Computed values

Q: What does GGA-PBE give for cubic vanadium carbide?
A: The bulk modulus is 307 GPa.

Task: estimate the GGA-PBEsol result for TiMoC2 in P4/mmm, #123 (lattice parameters set to TiZrC2 values).
Answer: bulk modulus 169 GPa

Q: What does PET-OMat-S (machine-learned potential) give for TiMoN2 in P-6, #174?
A: The bulk modulus is 284 GPa.

Task: estimate the GGA-PBEsol result for TiCoPtAl in P4mm.
Answer: bulk modulus 197 GPa

Q: What does SevenNet-0 (machine-learned potential) give for GeSi3 in R3m?
A: The bulk modulus is 82 GPa.

Q: What does GGA-PBEsol give for CsKBr2 in P-3m1?
A: The bulk modulus is 13 GPa.

Task: estimate the GFN1-xTB (tight binding) result for ordered Sn0.5Si0.5 in Pmma, #51.
Answer: bulk modulus 70 GPa

Task: estimate the PET-MAD-S 1.6 (machine-learned potential) result for Rb4HCl3 in P4/mmm, #123.
Answer: bulk modulus 15 GPa

Task: estimate the PET-MAD-S 1.6 (machine-learned potential) result for MgRu6As2P2 in Amm2, #38.
Answer: bulk modulus 200 GPa

Task: estimate the GGA-PBEsol result for wurtzite aluminum nitride.
Answer: bulk modulus 202 GPa
As measured, it has a bulk modulus of 210 GPa (wurtzite, 300 K, adiabatic, derived from single-crystal stiffnesses).

Task: estimate the GGA-PBEsol result for BaCaMg4As4 in P2/m, #10.
Answer: bulk modulus 51 GPa

Task: estimate the GGA-PBE result for hexagonal lanthanum oxide in P-3m1, #164.
Answer: bulk modulus 114 GPa
Experimentally, it has a bulk modulus of 102 GPa (powder, high-pressure X-ray diffraction).

Q: What does GGA-PBE give for CdMnTe2 in I-42d, #122 (remark: not the ground state)?
A: The bulk modulus is 37 GPa.
Measurements on Cd0.5Mn0.5Te (alloy, zincblende, F-43m) find a bulk modulus of 40 GPa (ultrasonic).

Q: What does SevenNet-0 (machine-learned potential) give for InGaAlN3 in I4mm, #107?
A: The bulk modulus is 165 GPa.

Q: What does PET-OMat-S (machine-learned potential) give for ordered Hf0.5Zr0.5Zn3 in I4mm, #107?
A: The bulk modulus is 93 GPa.

Q: What does PET-MAD-S 1.6 (machine-learned potential) give for AuAlSn2 in P-3m1, #164?
A: The bulk modulus is 70 GPa.

Q: What does rev-vdW-DF2 give for scacchite (MnCl2) in R-3m (remark: not the ground state)?
A: The bulk modulus is 24 GPa.
In experiments on MnCl2 (R-3m), the bulk modulus is 17.8 GPa.

Q: What does WC give for wurtzite indium arsenide?
A: The bulk modulus is 56 GPa.
Experimentally, InAs (zincblende, F-43m) has a bulk modulus of 60 GPa.

Q: What does PBE+D3(BJ) give for InGaS2 in P-6m2?
A: The bulk modulus is 33 GPa.

Task: estimate the PET-OMat-S (machine-learned potential) result for Hf2Zr5CN6 in Cm.
Answer: bulk modulus 236 GPa

Task: estimate the PBE+D3(BJ) result for AlOF in Pmmn.
Answer: bulk modulus 71 GPa

Q: What does LDA give for Cs2NaAlF6 in Fm-3m, #225 (lattice parameters set to Cs2NaFeF6 values)?
A: The bulk modulus is 44 GPa.

Task: estimate the GGA-PBEsol result for YGa3 in Pm-3m, #221 (lattice parameters set to YAl3 values).
Answer: bulk modulus 74 GPa

Q: What does MACE-MPA-0+D3(BJ) (machine-learned potential) give for V2Mo2O11 in R-3m, #166?
A: The bulk modulus is 46 GPa.

Task: estimate the SevenNet-l3i5 (machine-learned potential) result for IrPdSi2 in P21/m, #11.
Answer: bulk modulus 157 GPa

Task: estimate the GGA-PBEsol result for MgCu3S2Se2 in P3m1, #156.
Answer: bulk modulus 76 GPa

Task: estimate the optB88-vdW result for ordered Si0.5Ge0.5 in P3m1, #156.
Answer: bulk modulus 71 GPa

Task: estimate the PET-OMat-S (machine-learned potential) result for HfVGa4 in Pmmm, #47.
Answer: bulk modulus 100 GPa

Task: estimate the GGA-PBE result for δ′-niobium nitride.
Answer: bulk modulus 306 GPa
In the lab, NbN (hexagonal epsilon-NbN, P63/mmc) shows a bulk modulus of 373.3 GPa (ceramic, 300 K, ultrasonic interferometry).

Q: What does MACE-MPA-0 (machine-learned potential) give for Fe2PtNi in R3m?
A: The bulk modulus is 171 GPa.

Q: What does Stillinger-Weber (force field) give for CdHgZn2Te4 in I-4, #82?
A: The bulk modulus is 48 GPa.

Q: What does GGA-PBEsol give for rock-salt ZrN in Fm-3m?
A: The bulk modulus is 271 GPa.
Experimentally, it has a bulk modulus of 249 GPa (cubic rocksalt).